Crystal & Space group & System & Method & Remark & Result & measured \\
\hline
TiSiO$_{4}$ & F$\bar{4}$3m & - & DFT (LDA) & - & cell volume per atom 20.1 Å³/atom & - \\
MoWCr$_{2}$N$_{4}$ & P3m1 & +2.4% (0001) biaxial strain & DFT (PBE) & - & cell length a 2.847 Å; c 21.63 Å; D$_{calc}$ 9.619 g/cc; mean distance to the closest neighbouring atom 2.107 Å; shortest N–neighbor distance in the first coordination shell 2.059 Å; maximum distance from N to its first-shell neighbors 2.218 Å & - \\
AlNi & Pnma & - & DFT (LDA) & - & near-Fermi-level density of states (DOS, window half-width ≈ 0.2 eV) 0.355 states/eV per atom & - \\
Ta3VO10 & Pm & +1.6% biaxial strain in the (001) plane & SevenNet-l3i5 (machine-learned potential) & - & energy relative to the unstrained structure 5.008 meV/atom; average in-plane stress (σ$_{xx}$ + σ$_{yy}$)/2 (tensile > 0) 3.485 GPa & - \\
PdCo & P$\bar{6}$m2 & - & DFT (PBEsol) & - & near-Fermi-level density of states (DOS, window half-width ≈ 0.2 eV) 0.992 states/eV per atom; mean magnitude of the group velocity on the Fermi surface 3.470 10⁵ m/s; spin polarisation in the vicinity of the Fermi level -73.17 %; largest local spin magnetic moment μ$_{spin}$ 2.008 Bohr magnetons & PdCo (alloy, Fm-3m): ordered moment = 2 μB (for Co, neutron diffuse scattering) \\
NiAs$_{2}$ & Pa$\bar{3}$ & in the unit cell of PtAs$_{2}$ & DFT (PBE) & - & compression modulus 56 GPa & - \\
double perovskite TaScBa$_{2}$O$_{6}$ & Fm$\bar{3}$m & - & DFT (PBEsol) & - & CBM effective mass 0.55 m_e & - \\
SnGe$_{2}$ & P$\bar{6}$m2 & - & AM05 & - & cell volume per atom 27.0 Å³/atom & - \\
rock salt ZrN & - & - & CHGNet 0.3.0 (machine-learned potential) & - & polycrystalline P-wave velocity 6.318 km s⁻¹; speed of sound (shear waves, polycrystal) 2.598 km s⁻¹; Debye temperature Θ$_{D}$ from the average sound velocity 379.4 K & Debye temperature = 515 K (B1, calorimetric, computed per mole of metal atoms, not per mole of all atoms, low-temperature specific heat) \\
AlZr$_{5}$SiC$_{3}$ & R3m & - & DFT (r2SCAN) & - & cell volume per atom 16.1 Å³/atom & - \\
Ga$_{6}$Te$_{2}$Se$_{3}$S & Cm & - & DFT (LDA) & doubtful: it includes the strain energy of another functional's geometry & E$_{f}$ -0.47 eV per atom & - \\
Ga$_{3}$In$_{3}$N$_{4}$As$_{2}$ & P3m1 & +0.5% (10$\bar{1}$0) biaxial strain & PET-OMAD-S (machine-learned potential) & - & energy relative to the unstrained structure 0.443 meV/atom; average in-plane stress (σ$_{xx}$ + σ$_{yy}$)/2 (tensile > 0) 0.844 GPa & - \\